First-principles data

Within DFT (PBE), 2H-ScCuO2 is found to have a cell volume per atom of 13.0 Å^3/atom. Measurements on it find a volume of 12.74 Å³/atom (290 K, diffraction).
Within PET-OMat-S (machine-learned potential), Cu5NiAl2 (No. 224) is found to have a cell volume per atom of 12.2 Å^3/atom.
Within rVV10, Ge2SbGaTe5 (No. 156) is found to have a cell volume per atom of 30.0 Å^3/atom.
TeSe3 (Im-3m) was studied in DFT (PBEsol), where its cell volume per atom equals 23.9 Å^3/atom.
Cu2Al3 (P-3m1) was studied in DFT (PBEsol), where its cell volume per atom equals 14.5 Å^3/atom.
Within MACE-MPA-0 (machine-learned potential), In3GaAl2As2Sb4 (No. 5) is found to have a cell volume per atom of 24.5 Å^3/atom.
Cs2Pd2PtSe4 (No. 69) was studied in DFT (LDA), where its cell volume per atom equals 26.8 Å^3/atom.
Within EAM (force field), α-Zr (P63/mmc) is found to have a cell volume per atom of 23.4 Å^3/atom. Experiment gives it a volume of 23.28 Å³/atom (diffraction).
ordered Al0.25In0.75N (No. 221) was studied in r2SCAN+D3(BJ), where its cell volume per atom equals 11.6 Å^3/atom.
TaNbAsP (No. 7) was studied in MACE-MPA-0 (machine-learned potential), where its cell volume per atom equals 16.5 Å^3/atom.
BeZn3S3Te (R3m) was studied in DFT (PBEsol), where its cell volume per atom equals 20.0 Å^3/atom.
Li2NbO2 (No. 164) was studied in DFT (PBEsol), where its cell volume per atom equals 8.8 Å^3/atom.
Cr2MoB12 (No. 71) was studied in SevenNet-0 (machine-learned potential), where its cell volume per atom equals 7.8 Å^3/atom.
NaCl-type NaH was studied in r2SCAN+D3(BJ), where its cell volume per atom equals 13.4 Å^3/atom. When it is measured, the volume is 14.53 Å³/atom (diffraction).
MgZnSiO4 (No. 74) was studied in PBE+D3, where its cell volume per atom equals 9.8 Å^3/atom.
Within DFT (LDA), chalcopyrite AgGaTe2 is found to have a cell volume per atom of 29.0 Å^3/atom. In experiments on AgGaTe2 (I-42d), the volume is 29.51 Å³/atom (diffraction).
Within MACE-MPA-0 (machine-learned potential), tetragonal HfO2 is found to have a cell volume per atom of 11.3 Å^3/atom. In experiments on HfO2 (P21/c), the volume is 11.53 Å³/atom (diffraction).
Within DFT (PBEsol), LuYB8 (No. 26) is found to have a cell volume per atom of 9.8 Å^3/atom.
Within PET-MAD-S 1.6 (machine-learned potential), Zn6SeS2Te3 (No. 157) is found to have a cell volume per atom of 24.5 Å^3/atom.
Within SevenNet-0 (machine-learned potential), SnSi2 (No. 141) is found to have a cell volume per atom of 24.8 Å^3/atom.
Within BLYP, alpha-Sn (Fd-3m) is found to have a cell volume per atom of 39.7 Å^3/atom. In experiments on it, the volume is 34.19 Å³/atom (diffraction).
ordered SiSe0.5S1.5 (No. 8) was studied in PET-MAD-S 1.6+D3(BJ) (machine-learned potential), where its cell volume per atom equals 25.5 Å^3/atom.
Within PBEsol+D3(BJ), RbHInBP2O9 (No. 2) is found to have a cell volume per atom of 12.0 Å^3/atom.
Within PET-OMAD-S (machine-learned potential), WTeMo2O12 (No. 8) is found to have a cell volume per atom of 14.2 Å^3/atom.